Computed values

With TASK, we obtain for K₂TeI₄ in #139 a calculated largest E_g near the Fermi energy of 2.160 eV and a calculated E_gap (HOMO-LUMO) of 2.160 eV.
With HSE, we obtain for Ga₃SiCN₃ in #6 a calculated largest E_g near the Fermi energy of 3.882 eV and a calculated E_gap (HOMO-LUMO) of 3.882 eV.
With HSE06+D3(BJ), we obtain for a neutral native Hg interstitial in mercury(II) selenide in #62 (periodic cell with 32 atoms) a calculated largest E_g near the Fermi energy of 0.383 eV and a calculated E_gap (HOMO-LUMO) of 0.383 eV. In the lab, undoped HgSe (F-43m) shows a band gap of 0.0 eV (zero-gap material).
Calculations on indium orthovanadate in #30 with MN15-L yield a calculated largest E_g near the Fermi energy of 3.020 eV and a calculated E_gap (HOMO-LUMO) of 3.020 eV.
With CAM-B3LYP+SOC, we obtain for Ga₁₆Al₈As₄BiSb₁₉ in #156 a calculated largest E_g near the Fermi energy of 1.977 eV and a calculated E_gap (HOMO-LUMO) of 1.977 eV.
Calculations on a neutral Na monovacancy (site 3 of 4) in MgNa₄Si₂Se₆ in #5 (periodic cell with 26 atoms) with HSE yield a calculated largest E_g near the Fermi energy of 3.612 eV and a calculated E_gap (HOMO-LUMO) of 0.000 eV. As measured, undoped MgNa4Si2Se6 (C2) has a band gap of 2.85 eV (UV-vis-NIR diffuse reflectance).
Calculations on a neutral Al monovacancy (site 1 of 2) in ordered In₀.₆Al₀.₄P in #8 (periodic cell with 30 atoms) with HSE yield a calculated largest E_g near the Fermi energy of 0.967 eV and a calculated E_gap (HOMO-LUMO) of 0.000 eV. In the lab, In0.6Al0.4P (alloy, P63mc) shows a band gap of 2.23 eV (nanostructure, 300 K, photoluminescence).
With HSEsol, we obtain for substitutional Ca on the Ba site (14-fold site) in BaGe₂P₂ in #105 (1/8 substitution) a calculated largest E_g near the Fermi energy of 1.073 eV and a calculated E_gap (HOMO-LUMO) of 1.073 eV.
With LDA, we obtain for ordered In₀.₂₅Ga₀.₇₅Te in #186 a calculated largest E_g near the Fermi energy of 0.225 eV and a calculated E_gap (HOMO-LUMO) of 0.225 eV.
Calculations on ScGaAl4N6 in P3m1 with HSE yield a calculated largest E_g near the Fermi energy of 3.962 eV and a calculated E_gap (HOMO-LUMO) of 3.962 eV.
With r²SCAN, we obtain for substitutional Ga on the Ti site (site 1 of 2) in TiGeO₄ in #47 (1/8 substitution) a calculated largest E_g near the Fermi energy of 1.913 eV and a calculated E_gap (HOMO-LUMO) of 0.000 eV.
With r²SCAN, we obtain for gold(III) oxide chloride in #148 a calculated largest E_g near the Fermi energy of 1.296 eV and a calculated E_gap (HOMO-LUMO) of 1.296 eV.